Calculated properties

Within r2SCAN+rVV10, orthorhombic ZrAt$_{2}$Cl (Cmcm) is found to have a mean atomic volume of 36 Å^3/atom.
monoclinic Sc$_{6}$RhIn$_{3}$ (P2$_{1}$/m) was studied in DFT-r2SCAN, where its mean atomic volume equals 22 Å^3/atom.
Th2Zn17-type Y$_{2}$Co$_{17}$ was studied in DFT-r2SCAN, where its mean atomic volume equals 13 Å^3/atom.
Within DFT-r2SCAN, orthorhombic Co$_{4}$B$_{3}$ (Pnma) is found to have a mean atomic volume of 8 Å^3/atom.
orthorhombic MoRu$_{6}$Al$_{5}$ (Cmmm) was studied in DFT-r2SCAN, where its mean atomic volume equals 14 Å^3/atom.
Within r2SCAN+rVV10, trigonal La$_{4}$As$_{2}$Cl$_{3}$ (P-3m1) is found to have a mean atomic volume of 29 Å^3/atom.
Pd2Pt5In (Pbam) was studied in DFT-r2SCAN, where its mean atomic volume equals 16 Å^3/atom.
Within r2SCAN+U, CuOsF6 (P-1) is found to have a mean atomic volume of 13 Å^3/atom.
Within DFT-r2SCAN, orthorhombic FeCo (Cmmm) is found to have a mean atomic volume of 11 Å^3/atom. Measurements on FeCo (Pm-3m) find a volume of 11.66 Å³/atom (diffraction).
orthorhombic Cs$_{2}$HgZrSe$_{4}$ (Fddd) was studied in r2SCAN+rVV10, where its mean atomic volume equals 36 Å^3/atom.
cubic Ni$_{3}$Al$_{7}$ (Im-3m) was studied in DFT-r2SCAN, where its mean atomic volume equals 14 Å^3/atom.
Within DFT-r2SCAN, Nb6RuAl (Pm-3) is found to have a mean atomic volume of 17 Å^3/atom.
Within DFT-r2SCAN, cubic Sc$_{3}$Ni$_{6}$Ge$_{2}$ (Im-3m) is found to have a mean atomic volume of 14 Å^3/atom.
cubic Cr$_{3}$RuN (Pm-3m) was studied in DFT-r2SCAN, where its mean atomic volume equals 12 Å^3/atom.
Within r2SCAN+rVV10, trigonal CsSrRuCl$_{6}$ (P312) is found to have a mean atomic volume of 34 Å^3/atom.
Within r2SCAN+rVV10, monoclinic Ba$_{4}$WN$_{4}$I$_{2}$ (P2$_{1}$) is found to have a mean atomic volume of 28 Å^3/atom.